{"formula": "RbFeF₄ (rubidium iron tetrafluoride)", "sg": "P4/mmm", "xc": "r2SCAN+U fit to orders, Monte Carlo", "T_N (fit to magnetic configurations) [K]": 227, "experimental value": "RbFeF4 (phase not stated): Néel temperature = 133.4 K"}
{"formula": "Nb₂Co₇", "sg": "Fmmm", "xc": "r2SCAN", "maximum atomic magnetic moment μ_max [Bohr magnetons]": 1.79, "net magnetization [T]": 1.04, "absolute value of the spin polarization at EF [%]": 44, "energy of the lowest non-ferromagnetic order relative to the ferromagnetic state [meV per magnetic atom]": 40}
{"formula": "double perovskite barium ytterbium niobate", "xc": "r2SCAN", "formation energy [eV per atom]": -3.30}
{"formula": "Li2TlMgBr6", "sg": "P-1", "xc": "r2SCAN+rVV10", "formation energy [eV per atom]": -1.35}
{"formula": "Th₅Si₃N", "sg": "P6₃/mcm", "case": "compare: mixture", "xc": "PBEsol", "volume V from the PBE functional revised for solids (PBEsol) [Å³/atom]": 22.89, "E_f (PBEsol) [eV per atom]": -0.862}
{"formula": "ZrVF₆", "sg": "Fm3̄m", "xc": "r2SCAN+rVV10", "calculated electronic band gap [eV]": 1.75}
{"formula": "RaHgSe₂", "sg": "Pmc2₁", "xc": "HSE06", "calculated electronic band gap [eV]": 1.54}
{"formula": "Ti₅Nb₄P", "sg": "Cmcm", "xc": "r2SCAN", "mean atomic volume [Å³/atom]": 16.9}
{"formula": "YIr₂Si₂", "sg": "P4/nmm", "xc": "r2SCAN", "incompressibility [GPa]": 194}
{"formula": "CrB-type vanadium monoboride", "sg": "Cmcm", "xc": "r2SCAN", "mean atomic volume [Å³/atom]": 9.0, "experimental value": "volume = 9.43 Å³/atom (diffraction)"}
{"formula": "NaOsO3", "sg": "R-3c", "xc": "r2SCAN", "largest altermagnetic band splitting [eV]": 0.18, "average altermagnetic spin splitting [eV]": 0.042, "altermagnetic (AM) stabilisation energy ΔE = min(E_non-AM) − min(EAM) [meV per magnetic atom]": 135.5}
{"formula": "Ni4BeGe", "sg": "P4/mmm", "xc": "r2SCAN", "incompressibility [GPa]": 209}
{"formula": "Hf₃Ni₂Si₃", "sg": "Cmcm", "xc": "PBE", "mean atomic volume [Å³/atom]": 15.3, "experimental value": "volume = 15.35 Å³/atom (diffraction)"}
{"formula": "RbPaS3", "sg": "Pm-3m", "xc": "r2SCAN+rVV10", "volumetric mass density [g cm⁻³]": 4.77, "E_coh [eV per atom]": 5.19}
{"formula": "Mg₃MnO₄", "sg": "R3̄m", "case": "double counting: following, kelvin: 600", "xc": "PBEsol+DMFT at 600 K", "magnetic-ion contribution to the states at the poorer edge of the DMFT gap (0 if there is no gap or a wide band sets it) [%]": 0.0, "average long-lived magnetic moment of the Mn atoms from DMFT [Bohr magnetons]": 4.8}
{"formula": "Tl₂Hg₃Se₃S", "sg": "Cc", "xc": "HSE06+D3", "magnetic moment [μB/atom]": 0.00}
{"formula": "NpPuB8", "sg": "Cmmm", "xc": "r2SCAN", "magnetic moment [μB/atom]": 0.00}
{"formula": "Na₃Fe₄As₂P₂", "sg": "I4/mmm", "xc": "r2SCAN", "magnetic moment [μB/atom]": 0.00}
{"formula": "Nb₃CuGa₂", "sg": "Cmcm", "case": "treated as non-magnetic", "xc": "r2SCAN", "mean atomic volume [Å³/atom]": 16.0}
{"formula": "BaCa2P2", "sg": "P-3m1", "xc": "r2SCAN", "formation energy [eV per atom]": -1.36}
{"formula": "LiEuH3", "sg": "Pm-3m", "xc": "the free ion's multiplets", "theoretical free-ion effective moment per f ion at room temperature [Bohr magnetons]": 7.9}
{"formula": "FeScO₃", "sg": "Pnma", "xc": "r2SCAN+U", "volumetric mass density [g cm⁻³]": 4.79, "decomposition energy ΔEd (compound minus competing phases) [meV per atom]": 49}
{"formula": "RbHgCl3", "sg": "P4/mmm", "xc": "r2SCAN+rVV10", "magnetic moment [μB/atom]": 0.00}
{"formula": "RbEu(CO₃)₂", "sg": "R3̄", "xc": "the free ion's multiplets", "theoretical free-ion effective moment per f ion at room temperature [Bohr magnetons]": 3.1}
{"formula": "Rb₂AgInF₆", "sg": "C2/c", "xc": "r2SCAN", "formation energy [eV per atom]": -2.57}
{"formula": "NaCrAs", "sg": "P4/nmm", "xc": "r2SCAN+rVV10", "mean atomic volume [Å³/atom]": 19.3}
{"formula": "Na₂GeO₃ (sodium metagermanate)", "sg": "Cmc2₁", "xc": "r2SCAN+U", "formation energy [eV per atom]": -2.02}
{"formula": "Pd₅PtSn₃", "sg": "P6₃/mcm", "xc": "r2SCAN", "magnetic moment [μB/atom]": 0.00}
{"formula": "AgCoPdCl₆", "sg": "Cm", "xc": "r2SCAN+U", "volumetric mass density [g cm⁻³]": 3.71, "decomposition energy ΔEd (compound minus competing phases) [meV per atom]": 50}
{"formula": "SiAs₂S₅", "sg": "C2", "xc": "r2SCAN", "mean atomic volume [Å³/atom]": 30.1}
{"formula": "TlInS₂ (thallium indium sulfide)", "sg": "Cmc2₁", "xc": "r2SCANh", "mean atomic volume [Å³/atom]": 29.0, "experimental value": "TlInS2 (P63/mmc): volume = 23.43 Å³/atom (diffraction)"}
{"formula": "double perovskite Cs2AgInF6", "sg": "Fm-3m", "xc": "HSE06", "formation energy [eV per atom]": -2.50}